DFT results

[revTPSS] pyrochlore Lu2V2O7 [Fd-3m], at 4 GPa: density of states N(E) averaged over approximately EF ± 0.4 eV = 0.320 states/eV per atom, spin polarisation in the vicinity of the Fermi level = 99.19 %, max. atomic spin moment ms = 0.969 μB; vs expt.: Lu2V2O7 (Fd-3m) at ambient pressure: ordered moment 0.97 μB (powder, for V, 5 K, SQUID saturation moment per V)
[optPBE-vdW] VTe2 [R3m], at 1 GPa: density of states N(E) averaged over approximately EF ± 0.2 eV = 0.411 states/eV per atom, average Fermi velocity = 2.116 10⁵ m/s, spin polarisation in the vicinity of the Fermi level = -52.52 %, max. atomic spin moment ms = 0.949 μB
[HSE] MoPt2-type VPt2: calculated VBM–CBM gap = 0.00 eV
[r²SCAN] Ti2Se [P63/mmc]: density of states N(E) averaged over approximately EF ± 0.2 eV = 0.658 states/eV per atom, Voigt–Reuss–Hill shear modulus = 66.63 GPa, Young's modulus (Voigt–Reuss–Hill average) = 168.2 GPa, elastic modulus C11 = 169.6 GPa, elastic modulus C12 = 78.80 GPa, elastic modulus C13 = 80.80 GPa
[r²SCAN] Cu2HgSiSeTe3 [Cm, #8], +3% equibiaxial strain in (100), other strain components zero (remark: doubtful: the gap is so narrow that the bands may be crossed or inverted): calculated min. direct gap = 0.068 eV
[revTPSS] yttrium palladium telluride YPd5Te [P4/mmm, #123]: volume = 17.9 Å³/atom
[LDA] Hg4Se3S [Cm, #8]: directional harmonic mean hole mass ⟨1/mh*⟩⁻¹ = 0.697 m_e
[PET-OMat-S+D3(BJ) (machine-learned potential)] carbon dioxide [Pa-3, #205], +3% strain along the [110] axis, no transverse cell relaxation: total energy per atom referenced to zero strain = 0.433 meV/atom, uniaxial normal stress (compression negative) = 0.315 GPa
[PET-MAD-S 1.6 (machine-learned potential)] CuAgB2Se4 [I-4, #82], +0.5% equibiaxial strain in (001): volume = 18.1 Å³/atom
[HSE] Cs2SnF2Br2Cl2 [Fmmm, #69] (remark: doubtful: two programs disagree under PBEsol): cell length a = 10.25 Å, b = 10.63 Å, lattice parameter c = 10.83 Å
[rev-vdW-DF2] TiSn2S3Se3 [R3], -2% uniaxial strain along [11-20]: volume = 23.6 Å³/atom
[WC] Sc3Ir4Zn intermetallic [R-3m, #166]: density of states N(E) averaged over approximately EF ± 0.2 eV = 0.366 states/eV per atom
[r²SCAN] FeMn3Ni3 [R3m], -0.8% uniaxial strain along [0001]: cell length a = 2.446 Å, lattice parameter c = 41.74 Å, mass per unit volume = 9.139 g/cm^3, ⟨dNN⟩ = 2.394 Å, minimum first-shell coordination distance d_min of Fe = 2.343 Å, longest Fe–X distance (X = first-shell neighbor) = 2.480 Å
[r2SCANh] C10H22MgN4O16P4 [P-1, #2]: calculated VBM–CBM gap = 5.47 eV
[r²SCAN] copper rhodium selenide CuRh2Se4 [Fd-3m, #227], -2.25% equibiaxial strain in (100): density of states N(E) averaged over approximately EF ± 0.4 eV = 0.431 states/eV per atom, total energy per atom referenced to zero strain = 7.628 meV/atom, ⟨σ∥⟩ (tension positive) = -2.891 GPa
[HSE] Fe5Cd [Cmmm]: magnetic moment per atom = 2.45 μ_B/atom
[PET-OMat-S (machine-learned potential)] calcium titanium chloride CaTiCl6 [R-3, #148]: elastic modulus C44 = 16.41 GPa, Poisson's ratio (Voigt–Reuss–Hill average) = 0.188, polycrystalline P-wave velocity = 3.430 km/s, transverse sound velocity vt of the polycrystalline aggregate = 2.126 km/s, elastic Debye temperature θD = 233.4 K
[HSE] lead zirconium sulfide PbZrS3 [Pm-3m, #221]: calculated min. direct gap = 1.659 eV, 50th-percentile optical transition energy = 3.843 eV
[HSE] Nb7Ir intermetallic [R-3m, #166]: calculated VBM–CBM gap = 0.00 eV
[GGA-PBEsol] PtGe4S2Te3 [Cm, #8]: formation energy per atom = -0.12 eV atom⁻¹
[r²SCAN] Sr2CoN2O8 [C2/m], at 2 GPa: magnetic moment per atom = 0.23 μ_B/atom
[GGA-PBEsol] Ta4NbMo5 intermetallic [P4/mmm, #123], +2.25% shear deformation between [100] and [001]: density of states N(E) averaged over approximately EF ± 0.2 eV = 0.635 states/eV per atom, total energy per atom referenced to zero strain = 1.585 meV/atom, σ_shear = 1.504 GPa
[r²SCAN] TiGeO4 [P-42_1m, #113]: volume = 9.9 Å³/atom
[GGA-PBEsol] Ti6MoCu intermetallic [I4/mmm, #139] (remark: doubtful: it relaxed to a cell whose proportions differ from the given one's by over 8%): volume = 15.6 Å³/atom
[r²SCAN] strontium chromium niobium oxide Sr2CrNbO6 [C2/m, #12], AFM stacking of FM (010) layers: magnetic moment per atom = 0.00 μ_B/atom
[GGA-PBEsol] zirconium titanium germanide ZrTi3Ge2 [Fmm2, #42]: volume = 16.7 Å³/atom
[GGA-PBEsol] calcium molybdenum oxide CaMoO3 [I4/mcm, #140]: volume = 11.7 Å³/atom; vs expt.: CaMoO3 (Pnma): volume 11.84 Å³/atom (diffraction)
[N12] Pd4Zn3Al intermetallic [I4/mmm, #139]: volume = 14.0 Å³/atom
[GGA-PBEsol] NiPd4In [Cmmm]: polycrystalline P-wave velocity = 4.781 km/s, transverse sound velocity vt of the polycrystalline aggregate = 2.251 km/s, elastic Debye temperature θD = 308.6 K
[GGA-PBEsol] Y3IrAl3SnGe [P-6, #174], ε_[11-20] = +1.5%, uniaxial: density of states N(E) averaged over approximately EF ± 0.2 eV = 0.262 states/eV per atom, total energy per atom referenced to zero strain = 1.806 meV/atom, uniaxial normal stress (compression negative) = 1.898 GPa
[r²SCAN] Ga7AlN4P4 [P3m1, #156]: formation energy per atom = -0.35 eV atom⁻¹
[CAM-B3LYP] carbon disulfide [Cmce, #64], -0.8% equibiaxial strain in (001): strong optical absorption onset E_onset at 10 μm⁻¹ = 7.142 eV, R(589 nm) = 8.700 %, refractive index n (λ = 589 nm) = 1.837, k (589 nm) = 0.000, refractive index n (λ = 193 nm) = 2.470, k (193 nm) = 0.000